First-principles data

DFT-HSE06 run on cubic V2SiO4 (Fd-3m) finished: calculated band gap = 3.08 eV
G0W0 with spin-orbit coupling run on tetragonal CdSrAsF (P4/nmm) finished: calculated band gap = 1.88 eV
DFT-HSE06 run on monoclinic Al2Si8C9O (P21) finished: calculated band gap = 3.23 eV
DFT-r2SCAN run on BeGa2SiAs4 (I-42m) finished: calculated band gap = 1.47 eV
DFT-r2SCAN run on tetragonal Th3GeO4 (P4/mmm) finished: calculated band gap = 0.00 eV
DD-r2SCANH with spin-orbit coupling run on triclinic Li4TeO5 (P-1) finished: calculated band gap = 6.74 eV
DFT-r2SCAN run on rhombohedral Sb2O3 (diantimony trioxide) (R-3c) finished: calculated band gap = 2.86 eV; vs expt.: Sb2O3 (senarmontite, Fd-3m): band gap 4.2 eV
DFT-HSE06 run on tetragonal GaInTeO6 (P42nm) finished: calculated band gap = 2.72 eV
DFT-r2SCAN run on tetragonal CoZr2 (I4/mcm) finished: calculated band gap = 0.00 eV; vs expt.: band gap 0 eV (a metal, no gap)
DFT-PBEsol run on tetragonal Cu2CaO4 (I41/a) finished: calculated band gap = 0.68 eV
r2SCAN+rVV10 run on Hf6CuSn2 (P-62m) finished: calculated band gap = 0.00 eV
DFT-r2SCAN run on cubic AlRe2Ta (Fm-3m) finished: calculated band gap = 0.00 eV
DFT-r2SCAN run on tetragonal ReZrSi (P4/nmm) finished: calculated band gap = 0.00 eV
DFT-HSE06 run on RaLaFe2O5 (P4/mmm) finished: calculated band gap = 1.40 eV
DFT-r2SCAN run on tetragonal GaBiGe7O18 (P42nm) finished: calculated band gap = 0.90 eV
DD-r2SCANH with spin-orbit coupling run on normal spinel Mg2SnO4 (Fd-3m) finished: calculated band gap = 5.19 eV
DD-r2SCANH with spin-orbit coupling run on tetragonal Mg3Cu2S4 (P42/nmc) finished: calculated band gap = 2.64 eV
DFT-r2SCAN run on tetragonal Sc2Cu2Sr3O5S2 (I4/mmm) finished: calculated band gap = 2.27 eV; vs expt.: band gap 3.11 eV (powder, diffuse reflectance)
HSEsol run on tetragonal Ga8Be3GeSi2B2As16 (P-4) finished: calculated band gap = 1.43 eV
DFT-HSE06 run on wurtzite boron nitride finished: calculated band gap = 6.52 eV; vs expt.: BN (hexagonal, P63/mmc): band gap 6.4 eV (approximate)
r2SCAN+rVV10 run on Cd28O5S23 (P-4m2) finished: calculated band gap = 0.71 eV
DFT-r2SCAN run on PbMg2O4 (Imma) finished: calculated band gap = 1.71 eV
DFT-HSE06 run on orthorhombic In2Zn3Mg3N2S6 (Pca21) finished: calculated band gap = 1.66 eV
G0W0 with spin-orbit coupling run on trigonal Nb2ScCs3O8 (P-3m1) finished: calculated band gap = 6.73 eV
DFT-HSE06 run on In2ClF (Pmc21) finished: calculated band gap = 0.74 eV
DFT-HSE06 run on trigonal InTlTeO6 (P321) finished: calculated band gap = 1.89 eV
DFT-HSE06 run on tetragonal perovskite strontium tantalum oxynitride finished: calculated band gap = 2.04 eV; vs expt.: band gap 2.1 eV
r2SCAN+rVV10 run on tetragonal La13P12Br3 (I4/m) finished: calculated band gap = 0.40 eV
DFT-HSE06 run on tetragonal SiS2 (I-42d) finished: calculated band gap = 4.19 eV
DFT-HSE06 run on orthorhombic ZrLa2K2O6 (Cmcm) finished: calculated band gap = 5.17 eV
DFT-HSE06 run on cubic Ti4Pb4SrBa7O24 (P-43m) finished: calculated band gap = 3.01 eV
DFT-PBEsol run on monoclinic TaIrCa2O6 (P21/c) finished: calculated band gap = 1.32 eV